First-principles data

According to PBEsol, Ni4ScY3Sb4 (P-43m) has a computed smallest valence-to-conduction band gap at the same k-point of 0.273 eV. According to GLLB-SC, NaNO3 (R32) (shear strain of +2.25% between the [1-100] and [0001] directions) has a computed smallest valence-to-conduction band gap at the same k-point of 5.803 eV. At the PBEsol level, Ga4PAs3 (Amm2) ((001) plane strained biaxially by +1.5%) shows a computed smallest valence-to-conduction band gap at the same k-point of 0.479 eV. When Ga4PAs3 (alloy, F-43m) is measured, the band gap is 1.72 eV (film, photoluminescence). According to HSEsol, ZrO2 (P42/nmc) has a computed smallest valence-to-conduction band gap at the same k-point of 5.759 eV. In the lab, ZrO2 (tetragonal, P42/nmc) shows a smallest direct gap of 5.87 eV (film, nanostructure, 5 nm layers in Al2O3 nanolaminate, Al2O3 absorption subtracted, optical transmission and reflection). According to PBEsol+D3, BAlAsBi (R3m) has a computed smallest valence-to-conduction band gap at the same k-point of 0.519 eV. According to LDA, delafossite AgTaN2 (R-3m) (+2% biaxial strain in the (0001) plane) has a computed smallest valence-to-conduction band gap at the same k-point of 1.185 eV. According to GW (G0W0 from PBE), SnSiGe2O8 (P-1) ((001) plane strained biaxially by -0.5%) has a computed smallest valence-to-conduction band gap at the same k-point of 4.042 eV. At the GW (G0W0 from PBE) level, CsCl-type CsBr (Pm-3m) (at 2 GPa) shows a computed smallest valence-to-conduction band gap at the same k-point of 6.833 eV. Measurements on CsBr (Pm-3m) at ambient pressure find a band gap of 7.3 eV. According to PBEsol, β-Si3N4 has a computed smallest valence-to-conduction band gap at the same k-point of 4.323 eV. Experiment gives Si3N4 (γ, spinel, Fd-3m) a band gap of 5.05 eV (direct). At the PBE level, Cd5SSe2Te2 (R3m) (+1% [0001] uniaxial strain) (remark: doubtful: the gap is so narrow that the bands may be crossed or inverted) shows a computed smallest valence-to-conduction band gap at the same k-point of 0.017 eV. According to PBE, ZrHf2GeO8 (Pmm2) has a computed smallest valence-to-conduction band gap at the same k-point of 1.025 eV. According to PBEsol, zinc-blende SiGe has a computed smallest valence-to-conduction band gap at the same k-point of 1.642 eV. At the HSE06 level, a nanosheet of TiHf3Se8 (uniaxial strain of +0.5% in the sheet plane, transverse to the shortest primitive vector) shows a computed smallest valence-to-conduction band gap at the same k-point of 0.952 eV. At the WC level, a sheet of GaTe shows a computed smallest valence-to-conduction band gap at the same k-point of 1.921 eV. According to HSE06@PBE, SnCs2Br3I3 (Fmm2) (+2.4% equibiaxial strain in (100), other strain components zero) has a computed smallest valence-to-conduction band gap at the same k-point of 1.442 eV. When unstrained SnCs2Br3I3 (cubic, Fm-3m) is measured, the band gap is 1.43 eV. At the PBE0 level, ZnCdS2 (P3m1) shows a computed smallest valence-to-conduction band gap at the same k-point of 3.015 eV. At the PBEsol level, MgS2 (R-3m) shows a computed smallest valence-to-conduction band gap at the same k-point of 1.047 eV. According to HSE06, SnTiBa2O6 (P4/mmm) has a computed smallest valence-to-conduction band gap at the same k-point of 3.466 eV. According to RPBE, SnMgSeTe (P3m1) has a computed smallest valence-to-conduction band gap at the same k-point of 0.727 eV. According to HSE06@PBE, ZnCd3S4 (P3m1) (+2.4% equibiaxial strain in (0001), other strain components zero) has a computed smallest valence-to-conduction band gap at the same k-point of 2.285 eV. According to GW (G0W0 from PBEsol), Sb2O2BrI (P4mm) has a computed smallest valence-to-conduction band gap at the same k-point of 2.497 eV. According to revPBE, InSc2Y2N5 (Cm) has a computed smallest valence-to-conduction band gap at the same k-point of 1.492 eV. According to PBE0, ZrSi2O6 (C222) has a computed smallest valence-to-conduction band gap at the same k-point of 7.652 eV. At the LDA level, GeSiC2 (P-6m2) (+0.75% biaxial strain in the (0001) plane) shows a computed smallest valence-to-conduction band gap at the same k-point of 1.492 eV. According to optB88-vdW, Ga3InO6 (Cm) (at 4 GPa) has a computed smallest valence-to-conduction band gap at the same k-point of 1.703 eV. When In0.5Ga1.5O3 (alloy, monoclinic beta-Ga2O3 type (dominant), C2/m) is measured, the band gap is 4.55 eV (film). According to HSE06, HfSSe (C2/m) has a computed smallest valence-to-conduction band gap at the same k-point of 1.128 eV. According to HSE06@PBE, Ga2SeS (Pmn21) has a computed smallest valence-to-conduction band gap at the same k-point of 2.239 eV. At the vdW-DF-cx level, Zr3HfS8 (P1) shows a computed smallest valence-to-conduction band gap at the same k-point of 0.998 eV. At the HSE06 level, ScNaPBr (R3m) shows a computed smallest valence-to-conduction band gap at the same k-point of 3.197 eV. At the HSE06@PBE level, tetragonal WO3 (P4/nmm) (+1% [110] uniaxial strain) shows a computed smallest valence-to-conduction band gap at the same k-point of 2.193 eV. In the lab, unstrained WO3 (P21/c) shows a smallest direct gap of 3.5 eV (direct optical gap, photoelectrochemical). At the GW (G0W0 from PBE) level, altaite (PbTe) shows a computed smallest valence-to-conduction band gap at the same k-point of 1.128 eV. As measured, PbTe (Fm-3m) has a smallest direct gap of 0.32 eV (rocksalt, 300 K, direct). At the PBEsol level, a nanosheet of SnO2 shows a computed smallest valence-to-conduction band gap at the same k-point of 3.324 eV.